DFT results

HISS predicts that Au3VTe4 (space group P-43m) has a calculated electronic band gap of 1.0 eV. Experiment gives unstrained Ni2B (I4/mcm) a band gap of 0 eV (metallic, no gap). AM05 gives Ni<sub>2</sub>B (space group P6<sub>3</sub>/mmc) (in the Pt<sub>2</sub>B lattice) a calculated electronic band gap of 0.0 eV. LDA predicts that MgCd<sub>2</sub>WN<sub>4</sub> (space group I-42m) has a calculated min. direct gap of 2.075 eV. PBEsol predicts that In<sub>4</sub>NP<sub>2</sub>Bi (space group Pmm2) has a bulk elastic modulus of 63 GPa. r2SCAN predicts that YAgGa (space group P-6m2) has a density ρ of 7.013 g cm⁻³, a mean NN distance of 2.796 Å, an a-axis lattice constant of 4.564 Å, a lattice parameter c of 6.994 Å and a mean distance between the gallium site and the 3 closest atoms of 2.650 Å. When SiO2 (P42/mnm) at ambient pressure is measured, the highest zone-centre phonon is 966.2 cm⁻¹ (Raman). PBEsol gives orthorhombic tridymite (SiO<sub>2</sub>) (space group C222<sub>1</sub>) (at p = 1.5 GPa) (remark: without LO-TO splitting) a highest-frequency Γ mode without LO–TO splitting of 1240 1/cm. PET-MAD-S 1.6 (machine-learned potential) predicts that Cs3AuI2 (space group I4/mmm) has an average volume per atom of 55 Å³ per atom. PBEsol predicts that VTaGe4 (space group C2/m) (at 10 GPa) has a D(E) averaged from about 0.2 eV below to about 0.2 eV above E<sub>F</sub> of 0.325 states/eV per atom. HSE06 gives Ti<sub>4</sub>TaC<sub>4</sub> (space group I4/m) an enthalpy of formation of -0.9 eV atom⁻¹. GFN1-xTB (tight binding) predicts that Ti<sub>2</sub>N (space group P-3m1) (+3.6% shear deformation between [11-20] and [1-100]) has an E<sub>strained</sub> − E<sub>unstrained</sub> of 4.494 meV atom⁻¹ and a tangential stress of 3.277 GPa. PBEsol gives La2PdGa (space group Amm2) (remark: without LO-TO splitting) a highest-frequency Γ mode without LO–TO splitting of 164 1/cm. WC predicts that MgCd<sub>5</sub>S<sub>4</sub>Te<sub>2</sub> (space group Cm) has an average volume per atom of 27 Å³ per atom. r2SCAN gives SnSi<sub>2</sub> (space group Imm2) a calculated min. direct gap of 0.866 eV. LDA gives SrHSI (space group P6<sub>3</sub>mc) (remark: doubtful: it relaxed to a cell whose proportions differ from the given one's by over 8%) a calculated min. direct gap of 3.652 eV. r2SCAN predicts that LaSF (space group P-6m2) has a lowest optical phonon frequency at Γ (imaginary shown as negative) of 131.2 1/cm, a lattice thermal conductivity at room temperature, averaged over x, y and z of 6.966 W/m·K, a lattice thermal conductivity perpendicular to the c axis at room temperature of 6.974 W/m·K, a κ<sub>ph</sub> ∥ c at room temperature of 6.950 W/m·K and a directionally averaged lattice thermal conductivity at room temperature without isotope scattering of 6.973 W/m·K. r2SCAN gives KTl3F4 (space group Pm) a static dielectric constant of 20. PET-MAD-S 1.6+D3(BJ) (machine-learned potential) gives ordered In<sub>0.5</sub>Ga<sub>0.5</sub>S<sub>0.25</sub>Te<sub>0.75</sub> (space group Pm) a bulk elastic modulus of 24 GPa. PET-OMat-S (machine-learned potential) predicts that CdB<sub>2</sub>PbO<sub>6</sub> (space group R-3) has an average volume per atom of 12 Å³ per atom. PBEsol gives Fe5Co (space group Cmmm) (remark: without LO-TO splitting) a highest-frequency Γ mode without LO–TO splitting of 331 1/cm. PBEsol gives MgPtRhIn (space group F-43m) an enthalpy of formation of -0.6 eV atom⁻¹. vdW-DF-cx predicts that Ir6Cu3Mg2Zn (space group Cmm2) has a D(E) averaged from about 0.4 eV below to about 0.4 eV above E<sub>F</sub> of 0.734 states/eV per atom. MACE-MPA-0 (machine-learned potential) predicts that CaSnP<sub>2</sub>O<sub>8</sub> (space group C2/m) has an average volume per atom of 13 Å³ per atom. HSE06 gives ordered Si<sub>0.3</sub>Ge<sub>0.7</sub> (space group R3m) (+1% equibiaxial strain in (0001)) an average volume per atom of 22 Å³ per atom. LAK predicts that Mg4NbPN6 (space group Cm) (remark: doubtful) has an electron band mass of 1.06 m_0.